DFT results

GGA-PBEsol run on C3 Ge3 Si4 Zr2 [P3m1] finished: formation energy = 0.1 eV/atom
r2SCAN+D3(BJ) run on cesium gold selenide CsAuSe [Cmcm], under uniaxial strain of +3.6% in the [100] direction, other dimensions fixed finished: calculated band-gap energy = 2.1 eV
GW (G0W0 from PBE) run on Al2B2N3P [Pmm2], at 2 GPa finished: calculated band-gap energy = 2.1 eV
GGA-PBE run on lithium gallium tin arsenide LiGaSn2As4 [I-4], 3 GPa finished: lattice parameter a = 5.818 angstrom, lattice constant c = 11.79 angstrom, mass density = 5.109 g/cm3, average nearest-neighbour interatomic distance = 2.473 angstrom, avg. NN distance at the Ga site (4 neighbors) = 2.471 angstrom
PBE+U run on magnesium cobalt vanadium oxide Mg2CoVO6 [P21/m] finished: lattice parameter a = 4.967 angstrom, b lattice parameter = 7.274 angstrom, lattice constant c = 5.186 angstrom, lattice angle β of the conventional cell = 90.60 °
GGA-PBE run on GaTe, sheet, +3% uniaxial strain in its plane, at right angles to a shortest lattice vector finished: CBM depth below vacuum = 4.0 eV
LDA (VWN) run on SnMoS2Se2 [P3m1] finished: electronic density of states near the Fermi level (within about 0.2 eV) = 0.267 states/eV per atom
GFN1-xTB (tight binding) run on Ti [Fm-3m] finished: cell volume per atom = 18 A^3/atom; vs lab value: Ti (P63/mmc): volume = 17.66 Å³/atom (diffraction)
PET-OMAD-S (machine-learned potential) run on Pt3 Si1 Sn1 Zn3 [Amm2] finished: lowest zone-centre optic mode frequency (negative when imaginary) = 29.37 1/cm
GGA-PBEsol run on hexagonal La2O2S [P-3m1], +1.2% biaxial strain in the (10-10) plane finished: cell volume per atom = 19 A^3/atom; vs lab value: unstrained La2O2S (P-3m1): volume = 19.70 Å³/atom (diffraction)
GGA-PBEsol run on strontium zirconium titanium oxide Sr2ZrTiO6 [P4/mmm] finished: lattice parameter a = 4.030 angstrom, lattice constant c = 7.998 angstrom, mass density = 5.246 g/cm3, average nearest-neighbour interatomic distance = 2.134 angstrom
mBJ run on As1 In2 P1 [R3m] finished: calculated direct band gap = 0.750 eV
GGA-PBEsol run on Ge1 S1 Se1 Sn1 [Pmc21] finished: lattice parameter a = 3.916 angstrom, b lattice parameter = 4.224 angstrom, lattice constant c = 10.98 angstrom, mass density = 5.529 g/cm3, average nearest-neighbour interatomic distance = 2.509 angstrom
GGA-PBEsol run on hafnium tungsten oxide HfWO5 [Pm], +1.5% equibiaxial strain in (100) finished: longest W bond length in the first coordination shell = 2.038 angstrom, ε_zz (z normal to the (100) plane) = -0.877 %
rev-vdW-DF2 run on zinc tin lead oxide ZnSnPb2O4 [I4mm] finished: formation energy = -1.3 eV/atom
LDA run on Cd4 Se3 Te1 [P3m1] finished: cell volume per atom = 29 A^3/atom